DFT results

GGA-PBE gives P substituting for C (next to 3 Mo and 3 W) in W2MoC3 (space group P-6m2) (8.33% P) a near-Fermi-level density of states (DOS, window half-width ≈ 0.4 eV) of 0.178 states/eV per atom.

PET-OMat-S (machine-learned potential) predicts that Si₆SnGe₅ (space group P31m, trigonal) has a bulk modulus of 68 GPa.

PET-MAD-S 1.6 (machine-learned potential) predicts that the (11-20) face of NbVN₂ (space group P3m1, trigonal) (7.8 Å film) has a γ_surf of 1.71 J m-2.

GGA-PBEsol predicts that the (110) surface of ZnO (space group F-43m) (6.4 Å film) has an ionization energy of 6.03 eV. Measurements on ZnO (P63mc) find an ionisation energy of 7.4 eV.

PW91 predicts that the Cu_Pt defect (6-fold site) in KPt₂Se₃ (space group R-3m, rhombohedral) (1 in 8) (remark: doubtful) has a net spin magnetization integrated over the cell of 0.989 μB and a largest on-site spin moment of 0.165 μB.

GGA-PBE predicts that the (11-20) surface of Si2CGe (space group P3m1) (5.1 Å film) has a near-Fermi-level density of states (DOS, window half-width ≈ 0.2 eV) of 0.449 states/eV per atom.

HSE predicts that a freestanding sheet of BiSbSe₃ (space group R3m, rhombohedral) (1 layer) (remark: doubtful) has an electron affinity of 4.79 eV.

GGA-PBEsol gives VW₃ (space group Cmmm, orthorhombic) an average volume per atom of 15.0 A^3/atom.

r2SCAN+D3(BJ) gives W₂TiMoSe₈ (space group Pmm2, orthorhombic) an average volume per atom of 20.8 A^3/atom.

HSE predicts that the (11-20) surface of CuPt-ordered In2SbAs (space group R3m) (6.7 Å film) has a calculated minimum direct band gap of 1.127 eV. In experiments on InAs0.50Sb0.50 (alloy, zinc blende, F-43m), the band gap is 0.11 eV (film, 5 K, magneto-infrared transmission).

HSE gives the (110) face of gallium phosphide (GaP) (3.8 Å film) an electron affinity of 3.49 eV. When it is measured, the electron affinity is 3.45 eV (single crystal, (110) face, cleaved surface, approximate preliminary value, photoemission).

r2SCAN+D3(BJ) predicts that 3R-niobium disulfide has a ΔH_f of -1.27 eV atom⁻¹. In experiments on NbS2 (phase not stated), the formation enthalpy is -356 kJ/mol (298.15 K).

MACE-MPA-0 (machine-learned potential) gives Hf3ZrC2Si2 (space group Pm) a θ_D from elastic constants of 370.6 K.

vdW-DF-cx predicts that the (100) surface of B3NP2 (space group Imm2) (4.5 Å film) (remark: doubtful: it includes the strain energy of another functional's geometry) has a γ_surf of 1.90 J m-2.

vdW-DF-cx predicts that the Nᵢ⁰ defect in molybdenum (Mo) (32-atom cell, from the pure elements) (remark: doubtful: it includes the strain energy of another functional's geometry) has a formation energy of 0.09 eV.

r2SCAN+rVV10 gives the (010) face of Fe₂CoNi (space group Cm, monoclinic) (3.8 Å film) a work function Φ of 4.12 eV.

r2SCAN+D3(BJ) gives a sheet of SbAsI6 (space group R3) (1 layer) a mean nearest-neighbor separation of 2.897 Å, a vertical distance between the top and bottom atoms of 3.436 Å and a lattice parameter along the a axis of 7.320 Å.

GGA-PBEsol gives the Nb_Li⁰ defect in ferroelectric lithium niobate (space group R3c, rhombohedral) (40-atom cell, from the pure elements) a formation energy of 2.27 eV.

PBE0@PBE gives aluminum nitride (AlN) a calculated largest E_g near the Fermi energy of 6.179 eV and a calculated HOMO-LUMO energy gap ΔE_HL of 6.179 eV. When it is measured, the band gap is 6.23 eV (wurtzite, direct).

r2SCAN+rVV10 predicts that the In_Si defect (site 3 of 4) in ordered Sn₀.₂Si₀.₈C (space group R3m, rhombohedral) (1 in 16) (remark: doubtful: the moment doesn't fit the electron count, so bands are partly filled on this k-mesh) has a net spin magnetization integrated over the cell of 0.556 μB and a largest on-site spin moment of 0.082 μB.

GGA-PBE gives a neutral H interstitial in MgNiO2 (space group C2/m) (24-atom cell) (remark: doubtful) a net spin magnetization integrated over the cell of 5 μB and a largest on-site spin moment of 1.446 μB.

PBE+D3(BJ) gives the Zrᵢ⁰ defect in Hf₂ZrSe₆ (space group R-3, rhombohedral) (36-atom cell) a largest displacement magnitude among host-lattice atoms of 0.121 Å.

HSE06@PBE predicts that ordered AlAs₀.₅P₀.₅ (space group Pmc2₁, orthorhombic) has a calculated bandgap energy of 2.36 eV.

rev-vdW-DF2 predicts that the v_S⁰ defect (next to 3 Pt) in Sn₂PtS₄Se₂ (space group P-3m1, trigonal) (36-atom cell, from the pure elements) has a formation energy of 2.28 eV.